Simulation summary

At the hybrid DFT (HSE06) level, AgAlSeS [I2_12_12_1] (-3% equibiaxial strain in (001)) shows a calculated band gap of 2.69 eV.
At the PW91 level, BaAuTeF [P4/nmm] shows a mean electron effective mass of 0.35 m_e.
According to DFT (PBE), ErMn6Si3P [P-6m2] (remark: 4f levels left out) has a calculated gap between filled and empty bands at the mesh's k-points, which can be wider than the band gap (0 if under 0.1 eV) of 0.00 eV.
According to WC, PdAu7 [Cmmm] (uniaxial strain ε = -2% along [100]) has a volume of 17.0 Å³/atom.
According to DFT (PBEsol), ReO3-type WO3 (uniaxial strain ε = -1% along [001]) has a density of 7.031 g/cm³, a mean distance to the nearest neighbour of 1.895 Å, a shortest distance from W to its first shell of neighbours of 1.885 Å, a longest distance from W to its first shell of neighbours of 1.905 Å and a mean transverse strain of 0.069 %. Experiment gives unstrained WO3 (P21/c) a density of 7.16 g/cm³ (crystalline, approximate).
According to MACE-MPA-0+D3(BJ) (machine-learned potential), Ga3Al5As8 [P3m1] (P3m1 order with 38% unlike pairs) has an energy relative to the P3m1 order with 25% unlike pairs of 0.382 meV/atom.
At the DFT (PBE) level, Fe2RhNi [P4/mmm] (uniaxial strain ε = +0.75% along [001]) shows a lattice constant a of 3.012 Å, a lattice constant c of 11.09 Å, a density of 9.021 g/cm³, a mean distance to the nearest neighbour of 2.524 Å, a shortest distance from Fe to its first shell of neighbours of 2.470 Å and a longest distance from Fe to its first shell of neighbours of 2.611 Å.
At the MACE-MPA-0+D3(BJ) (machine-learned potential) level, LiCaHSnO4 [P2_1] shows a bulk modulus of 73 GPa.
At the DFT-LDA level, Pb2ZrSnO6 [R3m] shows a calculated band gap of 2.95 eV.
According to HSE06@PBE, La3Y3TaNbS14 [P1] has a calculated smallest direct gap of 2.153 eV.
At the GFN1-xTB (tight binding) level, Mo4S3Se4Te [P3m1] (remark: doubtful: it relaxed to a cell whose proportions differ from the given one's by over 8%) shows a bulk modulus of 52 GPa.
According to DFT (PBEsol), ordered Ga0.25In0.75Sb [Amm2] (uniaxially strained by +3.6% along [010], zero transverse strain) has a calculated band gap of 0.00 eV.
At the DFT (PBEsol) level, Cu3Al2 [C2/m] (+1.5% equibiaxial strain in (001)) shows a volume of 12.8 Å³/atom.
At the DFT (PBE) level, Ti3PdSi4 [Pmmm] (under 16 GPa) shows a density of states within about 0.2 eV of the Fermi level of 0.593 states/eV per atom.
At the PET-OMat-S (machine-learned potential) level, Ag3Cu3Sn2 [R3m] shows a volume of 17.2 Å³/atom.
At the DFT (PBE) level, MnCoNi6 [C2/m] (-0.5% equibiaxial strain in (001)) shows a calculated band gap of 0.00 eV.
At the DFT (PBE) level, t-ZrO2 (-2% equibiaxial strain in (001)) shows a static dielectric constant of 48.3. In the lab, unstrained ZrO2 (tetragonal, P42/nmc) shows a static permittivity of 26 (ceramic, 298 K, at 100 kHz).
At the DFT (PBE) level, Y3Sc4GaN8 [Pm] shows a volume of 12.7 Å³/atom.
According to DFT (PBEsol), Sr2HfTiO6 [Pmm2] has a longest distance from Sr to its first shell of neighbours of 3.065 Å.
According to DFT (PBE), Ba2SrTi3O9 [Pm] has a mean electron effective mass of 0.82 m_e.
At the r2SCAN+rVV10 level, rock salt HfN [Fm-3m] shows a density of states within about 0.2 eV of the Fermi level of 0.296 states/eV per atom, a mean Fermi velocity of 11.14 10⁵ m/s, a shear modulus (Hill average) of 171.5 GPa, a Young's modulus (Hill average) of 429.6 GPa, an elastic constant C11 of 634.7 GPa and an elastic constant C12 of 116.3 GPa. Experimentally, it has a shear modulus of 202 GPa (cubic), a Young's modulus of 420 GPa (ceramic, 298 K, 5% porosity), a C11 of 679 GPa (295 K, neutron scattering) and a C12 of 119 GPa (295 K, neutron scattering).
At the DFT (PBE) level, NbTaAl10 [P312] shows a formation energy of -0.18 eV/atom.
At the DFT (r2SCAN) level, MgAgVO4 [Pnma] shows a net magnetic moment of 0.00 μB/atom.
According to LDA (VWN), Cu3Au-type PdCu3 has a density of states within about 0.2 eV of the Fermi level of 0.378 states/eV per atom and a mean Fermi velocity of 6.232 10⁵ m/s.
According to DFT (r2SCAN), Al2B2N3As [Amm2] (keeping the Al2B2N3P lattice) has a calculated band gap of 0.00 eV.
According to MACE-MPA-0 (machine-learned potential), Ga4Al2N3P3 [Cm] (-4.5% equibiaxial strain in (100)) has an energy relative to the unstrained cell of 27.18 meV/atom and a mean in-plane stress, positive in tension of -6.320 GPa.
According to HSE06@PBE, ordered Zr0.5Hf0.5O2 [I-4m2] (-1.5% equibiaxial strain in (001)) has a calculated smallest direct gap of 6.464 eV.
At the hybrid DFT (HSE06) level, marcasite FeS2 [Pnnm] (+3% equibiaxial strain in (001)) shows a calculated smallest direct gap of 2.596 eV.
At the rSCAN level, Sc2GeHfO6 [R-3] (at 3 GPa) shows a hole mass (harmonic mean over directions) of 1.225 m_e.
At the MEAM (force field) level, 3C-SiC [F-43m] (-1.5% uniaxial strain along [001], other dimensions held) shows an energy relative to the unstrained cell of 2.920 meV/atom and a uniaxial stress, positive in tension of -6.067 GPa.
According to DFT (PBEsol), cubic perovskite BaTiO3 (uniaxial strain ε = -1.2% along [110]) (remark: doubtful) has a hole mass (harmonic mean over directions) of 1.142 m_e.
According to DFT (r2SCAN), KLaO2 [R-3m] (keeping the KGdO2 lattice) has a lowest optical phonon at the zone centre (negative if imaginary) of 114.7 cm⁻¹.